First-principles data

Compound, Space group, Case, Method, Remark, Result, experiment
YbNiAl, "P6̄2m, no. 189", -, PBEsol, -, energy of formation -0.48 eV per atom, -
NpSb₂(110) surface, "Cmce, no. 64", t_film = 8.6 Å, SOGGA, -, density of states within about 0.4 eV of the Fermi level 2.419 states/eV per atom; spin polarisation near the Fermi level 81.19 %; largest spin moment on one atom 3.864 μB, -
Ba₃HfFe₂O₉, "P3̄m1, no. 164", "neutral missing Ba atom (V_{Ba}) (site 2 of 2), 30-atom supercell, referenced to the pure elements", BLYP, doubtful: it includes the strain energy of another functional's geometry, defect formation energy 7.21 eV, -
Hf₂ZrSn₂S₁₀, "Cm, no. 8", -, r2SCAN+rVV10, -, volume 23.0 Å³ per atom, -
Y₂ScIn₂(100) surface, "P4/mbm, no. 127", t_film = 15.6 Å, PBEsol, -, density of states within about 0.2 eV of the Fermi level 1.152 states/eV per atom, -
PdNi₇, "P4/mmm, no. 123", "Cu substitutional on Ni (Cu_{Ni}) (site 2 of 4), with 14.3% copper", PBEsol, -, density of states within about 0.4 eV of the Fermi level 1.455 states/eV per atom; spin polarisation near the Fermi level -55.36 %; net spin moment of the cell 3.671 μB; largest spin moment on one atom 0.684 μB, -
SrPd2Sb, Pnma, -, HSE06, doubtful: it includes the strain energy of another functional's geometry, energy of formation -0.98 eV per atom, -
D03 Fe₃Ga, -, "Be substitutional on Fe (Be_{Fe}) (next to 4 Fe and 4 Ga), 1 of 24 replaced", r2SCAN, -, density of states within about 0.4 eV of the Fermi level 0.640 states/eV per atom; spin polarisation near the Fermi level -48.07 %; net spin moment of the cell 57.92 μB; largest spin moment on one atom 2.821 μB, -
CdPSe2S, C2/m, "sheet, 2 layers", HSE06+D3, -, electron affinity 3.91 eV, -
ZrGeO₄(010) surface, "P2₁/c, no. 14", t_film = 4.7 Å, HSE06, -, electron affinity 4.03 eV, -
CoPdNi₃(010) surface, "Cm, no. 8", t_film = 7.6 Å, HSE06, "doubtful: the cells may be in different spin or electronic states, so their differences needn't come from the stated change", work function 4.13 eV, -
CrMoB, "P4/nbm, no. 125", -, PBEsol, -, density of states within about 0.4 eV of the Fermi level 0.753 states/eV per atom, -
Mg₂PbS₃, "P3̄m1, no. 164", -, WC, -, mean electron mass 0.38 electron masses, -
HfZrS₂Se₂, "P2/m, no. 10", "Bi substitutional on Se (Bi_{Se}) (next to 3 Zr), 1 of 8 replaced", LDA, doubtful: it includes the strain energy of another functional's geometry, substitution energy 2.41 eV, -
Ta₃TeI₇, "P6₃mc, no. 186", "Br substitutional on I (Br_{I}) (site 2 of 3), 1 of 28 replaced", r2SCAN+D3(BJ), -, substitution energy -0.59 eV, -
AgF, "P6₃/mmc, no. 194", -, HSE12, -, calculated band gap 2.06 eV, AgF (Fm-3m): band gap = 2.8 eV (4.8 K)
Sn₂Si₅Ge₇, "P1, no. 1", "P substitutional on Ge (P_{Ge}) (site 2 of 7), 1 of 14 replaced", PBEsol, doubtful, substitution energy 0.14 eV, -
Ga₂Al₂PSb₃, "Pmm2, no. 25", -, r2SCAN, -, transverse speed of sound in a polycrystal 2.852 km/s; elastic Debye temperature 315.0 K, -
Ca₂Zn₄Ga₃Al, "C222, no. 21", -, PBEsol, -, density of states within about 0.4 eV of the Fermi level 0.330 states/eV per atom, -
Ti₃Nb₃GeSi₂, "P6̄2m, no. 189", -, r2SCAN, -, volume 16.1 Å³ per atom, -
In₆GaPAs₆, "Imm2, no. 44", "neutral missing As atom (V_{As}) (site 1 of 6), 28-atom supercell, referenced to the pure elements", PBEsol, -, defect formation energy 2.21 eV, -
Fe₅Pt₆Ni, "Cmmm, no. 65", -, r2SCAN+rVV10, -, density of states within about 0.4 eV of the Fermi level 0.594 states/eV per atom; spin polarisation near the Fermi level -54.77 %; largest spin moment on one atom 3.444 μB, -
Ti₂TaNbAl₁₁Hg, "P4/mmm, no. 123", -, r2SCAN+rVV10, -, density of states within about 0.4 eV of the Fermi level 0.398 states/eV per atom, -
Ru₂CoCu, "P6̄m2, no. 187", -, r2SCAN, -, density of states within about 0.2 eV of the Fermi level 0.931 states/eV per atom; mean Fermi velocity 3.867 10⁵ m/s; spin polarisation near the Fermi level 23.77 %; largest spin moment on one atom 1.758 μB, -